First-principles data

Calculations on the (001) surface of rutile SnO2 (P42/mnm) (6.4 Å film) with rigid-ion Morse (force field) yield a γ<sub>surf</sub> of 2.42 J/m^2.
With LDA, we obtain for a two-dimensional crystal of BiSbI<sub>6</sub> (No. 149) (1L nanosheet) (remark: doubtful: it includes the strain energy of another functional's geometry) an E<sub>form</sub> of -0.72 eV per atom.
With PBE+D3(BJ), we obtain for ordered Hf<sub>0.75</sub>Zr<sub>0.25</sub>Se<sub>0.25</sub>S<sub>0.75</sub>Te (No. 8) a ρ of 7.041 g/cm3, an average nearest-neighbour interatomic distance of 2.658 Å, a lattice parameter a of 26.19 Å, a lattice parameter b of 3.731 Å, a unit-cell parameter c of 6.494 Å and a β (conventional cell) of 102.7 degrees.
Calculations on a film, in (001) orientation, of Ta (~10 Å thick, outermost Ta replaced by W) with PBE yield an average nearest-neighbour interatomic distance of 2.750 Å, a vertical height h between the lowest and highest atoms of 7.654 Å and a distance from a substituent to the closest unsubstituted atom of the slab of 2.684 Å.
Calculations on a neutral S-on-Se antisite in a sheet of WSSe (36-atom cell) with HSE06 (remark: doubtful) yield an EA of 3.34 eV.
With PBE, we obtain for Al<sub>2</sub>InBP<sub>4</sub> (No. 6) a mean In–neighbor distance (4 nearest neighbors) of 2.511 Å.
With PBE, we obtain for a Ge atom occupying a Ga lattice site in ordered In<sub>0.75</sub>Ga<sub>0.25</sub>N (No. 8) (biaxially strained by +1.2% in the (001) plane ({10-11} in parent hexagonal indices), 1 out of 4 replaced) a lattice parameter a of 12.85 Å, a lattice parameter b of 3.526 Å, a unit-cell parameter c of 6.036 Å, a ⟨d<sub>NN</sub>⟩ (dopant site, 4-fold coordination) of 1.969 Å and a relative variation of the volume per atom of 0.374 %.
With PBE, we obtain for a neutral Co antisite on the Hg site in Hg<sub>2</sub>CoHf<sub>3</sub>Y<sub>3</sub> (No. 38) (periodic cell with 27 atoms) a DOS near E<sub>F</sub> (about ±0.4 eV) of 1.135 states/eV per atom.
With PET-MAD-S 1.6 (machine-learned potential), we obtain for ordered Zr<sub>1.5</sub>Ti<sub>0.5</sub>N (No. 38) a volume per atom of 15.2 Å³ per atom.
When undoped ZrBaO3 (perovskite, Pm-3m) is measured, the band gap is 5.0 eV (powder, optical spectroscopy). Calculations on a Cl atom occupying an O lattice site (site 1 of 2) in ZrBaO<sub>3</sub> (No. 140) (substitution level 1/18) with PBEsol yield a calculated widest DOS gap near the Fermi level E<sub>F</sub> of 2.941 eV and a calculated occupied-unoccupied gap of 0.000 eV.
With LDA, we obtain for the (100) surface of Si3GeSn2 (Imm2) (8.2 Å film, hydrogen-capped) an EA of 3.81 eV.
Calculations on a Ga atom occupying a Si lattice site (site 1 of 2) in Ti<sub>3</sub>NbSi<sub>2</sub>Ge<sub>2</sub> (No. 6) (substitution level 1/8) with PBE+rVV10L (remark: doubtful: it includes the strain energy of another functional's geometry) yield an energy of substitution of 0.32 eV.
Calculations on ordered W<sub>0.75</sub>Mo<sub>0.25</sub>N (No. 31) with LDA yield a volume per atom of 9.9 Å³ per atom.
With PBEsol, we obtain for Ge3Sn3N8 (P-6) a bulk modulus K of 99 GPa.
Calculations on NiPt<sub>2</sub>CoSi<sub>2</sub> (No. 160) with MACE-MPA-0 (machine-learned potential) yield a bulk modulus K of 180 GPa.
Calculations on a Sb atom occupying a Se lattice site (site 5 of 7) in ordered MoS<sub>0.25</sub>Se<sub>1.75</sub> (No. 6) (substitution level 1/14) with rev-vdW-DF2 yield an energy of substitution of 1.89 eV.
With PET-MAD-S 1.6 (machine-learned potential), we obtain for Ag substituting for Au in AuGaAl (R-3m) (1 in 8) an energy of substitution of 1.20 eV.
With PET-MAD-S 1.6 (machine-learned potential), we obtain for MgGeN<sub>2</sub> (No. 156) (remark: without LO-TO splitting) a highest phonon wavenumber at q = 0 (without LO–TO splitting) of 851 cm⁻¹.
With PBE, we obtain for HfCoNiSi2 (I-4m2) a DOS near E<sub>F</sub> (about ±0.2 eV) of 0.670 states/eV per atom, a near-E<sub>F</sub> spin polarization of 6.68 % and a largest local spin magnetic moment μ<sub>spin</sub> of 0.318 μB.
With PBE+D3(BJ), we obtain for NbMo3S3Se5 (Pm) a ρ of 6.314 g/cm3, an average nearest-neighbour interatomic distance of 2.459 Å, a lattice parameter a of 5.658 Å, a lattice parameter b of 3.268 Å, a unit-cell parameter c of 12.40 Å and a β (conventional cell) of 90.58 degrees.
With PBE+D3(BJ), we obtain for ordered TiNCl0.75Br0.25 (Fmm2) (remark: doubtful) a hole conductivity effective mass (directional harmonic mean) of 0.297 mₑ.
Calculations on a neutral vacant S site (site 2 of 3) in ordered Hf<sub>0.5</sub>Zr<sub>0.5</sub>S<sub>1.5</sub>Se<sub>0.5</sub> (No. 156) (periodic cell with 24 atoms) with PBE+D3(BJ) yield an average outward movement of the atoms coordinating the defect site of 0.066 Å and a largest displacement of a host atom of 0.069 Å.
With PBE+D3(BJ), we obtain for a two-dimensional crystal of ReMo<sub>3</sub>S<sub>8</sub> (No. 6) (2-layer-thick film) a DOS near E<sub>F</sub> (about ±0.2 eV) of 0.447 states/eV per atom.
As measured, TaB2 (P6/mmm) has a volume of 8.81 Å³/atom (diffraction). Calculations on TaB2 (Cmmm) with PET-OMat-S (machine-learned potential) yield a volume per atom of 9.2 Å³ per atom.